First-principles data

Crystal  Space group  Case  lab value  Theory  Remark  Mean atomic volume [Å³/atom]
Sn2CGe  P3m1  -  -  PET-OMat-S (machine-learned potential)  -  21.4
Hf2Ge  I4/mcm  (001) in-plane biaxial strain of -1%  -  MACE-MPA-0 (machine-learned potential)  -  19.1
PtAgCu2  P2  -  -  GGA-PBEsol  -  13.7
perovskite KMgF3  -  -  volume = 12.67 Å³/atom (diffraction)  PET-MAD-S 1.6+D3(BJ) (machine-learned potential)  -  12.4
FeZn13  C2/m  (001) in-plane biaxial strain of +1%  unstrained FeZn13 (C2/m): volume = 14.66 Å³/atom (293 K, diffraction)  GGA-PBE  -  14.8
Ga4TeSe2S  P3m1  (0001) in-plane biaxial strain of -3%  -  PET-MAD-S 1.6+D3(BJ) (machine-learned potential)  -  23.9
Cs4BiTaH12  P-3m1  -  -  GGA-PBEsol  -  18.1
LiMgZnMn3O8  R3m  (0001) in-plane biaxial strain of -0.75%  -  GGA-PBEsol  -  9.7
InF3  R-3c  R-3c before relaxation  volume = 15.19 Å³/atom (diffraction)  PET-MAD-S 1.6 (machine-learned potential)  -  14.5
NaCa4AsO3  P-6m2  -  -  MACE-MPA-0 (machine-learned potential)  -  23.4
PbZrO3  P4mm  -  PbZrO3 (Pbam): volume = 14.25 Å³/atom (300 K, diffraction)  SevenNet-0+D3(BJ) (machine-learned potential)  -  14.9
Ba2TiSnO6  Amm2  +0.8% uniaxial strain parallel to [100]  -  rigid-ion Morse (force field)  doubtful  13.5
hexagonal WC  P-6m2  -  volume = 10.32 Å³/atom (diffraction)  SevenNet-0 (machine-learned potential)  -  10.6
MnPb  Pm-3m  -  -  PET-OMat-S (machine-learned potential)  -  22.2
2H-WSe2  P63/mmc  -2.4% biaxial strain in the (0001) plane  unstrained WSe2 (P63/mmc): volume = 20.26 Å³/atom (diffraction)  optB88-vdW  -  20.7
ScCu2GaO4  P312  -  -  GGA-PBEsol  -  11.8